DFT results

Crystal & Symmetry & Theory & Result & measured \\
\hline
MnTi$_{3}$Sn$_{2}$P$_{6}$O$_{24}$ & R3, #146 & HSE06 & theoretical minimum direct band gap 2.90 eV; theoretical band gap in the presence of spin-orbit coupling 2.89 eV & - \\
lanthanum magnesium gold telluride LaMgAuTe$_{3}$ & P2$_{1}$/m, #11 & r2SCAN+rVV10 & b-axis hole effective mass 0.13 m_0; hole band mass in a direction inclined at 3° to [100] 0.91 m_0; valence-band hole effective mass at an angle of 3° to the reciprocal axis c* 2.3 m_0 & - \\
iron zirconium fluoride FeZr$_{3}$F$_{15}$ & R$\bar{3}$c, #167 & r2SCAN+U & N$_{v}$ at 300 K 1.3e+21 per cm³; energy offset ΔE to the next same-spin valence band 0.00 eV; ΔE to VB top of opposite spin 0.20 eV & - \\
Ba$_{3}$BO$_{3}$As & P6$_{3}$/mmc, #194 & r2SCAN+SOC & spin-splitting energy ΔE (VB) 0.00 meV; coefficient α of the SOC-induced valence-band spin splitting 0.00 eV Å; conduction-electron spin splitting 0.00 meV; CB spin-splitting coefficient α 0.00 eV Å & - \\
AgZrO(AsO4) & C2/c & r2SCAN & rate of change of the band gap with pressure -38.9 meV/GPa; theoretical hydrostatic deformation potential of the gap (dE_g/dlnV) 2.57 eV; theoretical volume deformation potential of the minimum direct band gap 2.57 eV; K 66.0 GPa & - \\
hafnium indium nitride Hf$_{2}$InN & P6$_{3}$/mmc, #194 & r2SCAN & B$_{0}$ 156 GPa & - \\
Sc4Ir3Ag & P4/mmm & r2SCAN & rigidity modulus 66.1 GPa; Young modulus 171 GPa; Poisson's ratio (μ) 0.29; theoretical density 10.3 g/cm^3; K 138 GPa; universal elastic anisotropy index 0.13 & - \\
manganese copper antimonide MnCuSb & F$\bar{4}$3m, #216 & r2SCAN & B$_{0}$ 84 GPa & bulk modulus = 58.2 GPa (powder, synchrotron XRD in a diamond anvil cell) \\